We ran DFT (r2SCAN) on tetragonal BaMg2AgZn (I4mm) and found that its ρ0 × λ (∥ c) is 16.09 10⁻¹⁶ Ω m². We ran r2SCAN+D3(BJ)-ATM on cubic ordered Mg0.25Cd0.75Se (P-43m) and found that its max. Γ phonon freq. (computed cell) is 281.3 cm⁻¹. In experiments on unstrained BP (F-43m), the volume is 11.68 Å³/atom (diffraction). When c-boron phosphide (-3.6% (111) biaxial strain) is calculated with r2SCAN+D3(BJ), the volume is 10.8 Å³/atom. We ran DFT (PBEsol) on tetragonal Ga2SiTe (I-42d) (uniaxially strained by +2% along [001]) and found that its volume is 25.7 Å³/atom. We ran r2SCAN+rVV10 on La4O4TeS (Cmmm) and found that its CBM effective mass is 0.74 mₑ. When tetragonal CaIrNiSi2 (I-4m2) is calculated with DFT (PBEsol), the volume is 15.7 Å³/atom. When Sn4ZrS4Se6 (P3m1) is calculated with optB88-vdW, the volume is 25.7 Å³/atom. We ran mBEEF on rhombohedral Mg2AsPS6 (R3) and found that its hole effective mass (harmonic mean over directions) is 1.166 mₑ. When trigonal W2MoSiC4 (P3m1) is calculated with DFT (r2SCAN) (remark: without LO-TO splitting), the highest phonon wavenumber at q = 0 (without LO–TO splitting) is 776 cm⁻¹. When orthorhombic CaZn3S4 (Amm2) is calculated with DD-r2SCANH, the computed Eg (direct) is 3.747 eV. We ran N12 on monoclinic CsK2In2I5 (C2/m) and found that its hole effective mass (harmonic mean over directions) is 1.827 mₑ and its mixing energy relative to Cs3In2I5 and K3In2I5 in the C2/m structure is 3.737 meV/atom. We ran DFT (r2SCAN) on monoclinic CsTlIn2I4 (P2/m) ([010] axis strained by +1%, remaining dimensions unchanged) and found that its E(ε) − E(0) is 0.296 meV/atom and its uniaxial tensile stress (negative in compression) is 0.201 GPa. When triclinic KB3S5 (P1) (uniaxially strained by +2.4% along [010]) is calculated with r2SCAN+D3(BJ), the volume is 20.3 Å³/atom. When monoclinic HfSnO4 (C2/c) (+0.75% (100) biaxial strain) is calculated with DFT (r2SCAN) (remark: without LO-TO splitting), the highest phonon wavenumber at q = 0 (without LO–TO splitting) is 728 cm⁻¹. We ran GW (G₀W₀@r2SCAN) on orthorhombic Ca2TaNO3 (Cmcm) and found that its computed Eg (direct) is 2.159 eV. We ran vdW-DF-cx on orthorhombic Be2ZnSSe2 (Cmc21) and found that its computed bandgap is 3.18 eV. We ran LDA (VWN) on Li3YSc2S3Te3 (P31m) and found that its computed bandgap is 1.10 eV. We ran hybrid DFT (HSE06) on tetragonal ordered Sn0.3Si0.7 (I-4m2) (lattice parameters set to Ge3Si7 values) and found that its computed bandgap is 0.00 eV. We ran PET-OMAD-S (machine-learned potential) on tetragonal BaAg2SiSe4 (I-42m) (+1% (001) biaxial strain) and found that its lowest zone-centre optic mode frequency (negative when imaginary) is -50.15 cm⁻¹. When orthorhombic Sc2HfN2 (Immm) is calculated with DFT (PBEsol), the DOS within ~0.4 eV of EF is 0.463 states/eV per atom and the max. Γ phonon freq. (computed cell) is 549.2 cm⁻¹. When tetragonal Y4ZnSi3 (P4/mmm) (lattice parameters set to Y4ZnGa3 values) is calculated with LDA (VWN), the DOS within ~0.2 eV of EF is 0.816 states/eV per atom. We ran GAM on rhombohedral ordered Ga0.2Al0.8N (R3m) and found that its CBM effective mass is 0.28 mₑ. When trigonal Cd3Zn3S4Se2 (P3m1) is calculated with WC, the volume is 22.9 Å³/atom. We ran DFT (PBEsol) on orthorhombic ordered InTe0.5S0.5 (Pmn21) (remark: doubtful: it relaxed to a cell whose proportions differ from the given one's by over 8%; without LO-TO splitting) and found that its highest phonon wavenumber at q = 0 (without LO–TO splitting) is 282 cm⁻¹.